Computed values

[DFT-PBEsol] ordered In0.5Al0.5N (space group No. 166), +2.25% shear strain between [1-100] and [0001]: average nearest-neighbor distance ⟨d_NN⟩ = 2.119 angstrom, minimum distance from N to its nearest neighbors = 2.075 angstrom, distance from nitrogen to the furthest atom in its first coordination sphere = 2.299 angstrom
[HSE06@PBE] LiNO3 (space group No. 167), +2.4% biaxial strain in the (0001) plane: computed smallest direct gap = 5.599 eV
[PBE+D3(BJ)] ordered Mg0.5Hg0.5S (space group No. 115), -2% uniaxial strain along [001]: V/N = 24 Å^3/atom
[GFN1-xTB (tight binding)] 3C-SiC (space group No. 216), +1.6% uniaxial strain along [110]: reciprocal of the direction-averaged inverse hole effective mass = 0.730 m_0, energy relative to the unstrained structure = 3.104 meV/atom, axial stress under uniaxial loading (tensile positive) = 5.491 GPa [measured: unstrained SiC (3C, F-43m): hole mass 0.45 m_e]
[DFT-PBEsol] PtTe (space group No. 194), on the lattice of ZrTe: free-carrier plasma energy in the ab plane = 5.604 eV, ρ × λ (directional average) = 9.787 10⁻¹⁶ Ω m², ρλ figure of merit for basal-plane transport = 11.59 10⁻¹⁶ Ω m², (ρλ)_c = 7.463 10⁻¹⁶ Ω m²
[PBEsol on HSE06 bands + spin-orbit coupling] PtS (space group P42/mmc), -1.5% uniaxial strain along [001]: mean mobility of electrons over crystal directions at room temperature = 356.6 cm²/(V s), electron mobility along the stress direction at room temperature = 576.3 cm²/(V s), mean transverse electron mobility (⊥ to the loading axis, 300 K) = 246.8 cm²/(V s)
[DFT-PBEsol] rhombohedral GeTe, -2% biaxial strain in the (0001) plane: V/N = 26 Å^3/atom [measured: unstrained GeTe (Fm-3m): volume 26.81 Å³/atom (diffraction)]
[DFT-PBE] AlN, at 8 GPa: frequency of the lowest Γ-point optical mode (negative values denote imaginary frequencies) = 237.0 1/cm
[DFT-PBEsol] InAl2BN4 (space group No. 111), -1% uniaxial strain along [001]: incompressibility = 213 GPa
[GFN1-xTB (tight binding)] Ga2AlAs3 (space group No. 119), +1.5% uniaxial strain along [100]: V/N = 23 Å^3/atom
[DFT-r2SCAN] Mg3Sb2 (space group P-3m1), +3% biaxial strain in the (0001) plane, other dimensions held: energy relative to the unstrained structure = 16.61 meV/atom, average of the two in-plane principal stresses (tension taken as positive) = 3.183 GPa
[DFT-PBEsol] BeZnS2 (space group R3m), +0.5% uniaxial strain along [0001]: unit cell dimension a = 3.603 angstrom, c-axis length = 17.85 angstrom, ρ_calc = 3.437 g/cm^3, average nearest-neighbor distance ⟨d_NN⟩ = 2.155 angstrom, minimum distance from Be to its nearest neighbors = 2.085 angstrom, distance from beryllium to the furthest atom in its first coordination sphere = 2.177 angstrom
[GFN1-xTB (tight binding)] B2NP (space group No. 115): CBM effective mass = 0.63 m_0
[DFT-PBE] NbC2 (space group No. 191), on the lattice of NbB2: DOS within ~0.2 eV of E_F = 0.519 states/eV per atom, ⟨v_F⟩ = 7.483 10⁵ m/s
[PET-OMAD-S (machine-learned potential)] antifluorite Na2O: lattice thermal conductivity at room temperature, averaged over x, y and z = 6.725 W/m·K, directionally averaged lattice thermal conductivity at room temperature without isotope scattering = 6.726 W/m·K
[PET-OMAD-S (machine-learned potential)] rock-salt NbC (space group No. 225), at 7.5 GPa: incompressibility = 305 GPa [measured: NbC (NaCl type, Fm-3m) at ambient pressure: bulk modulus 311 GPa]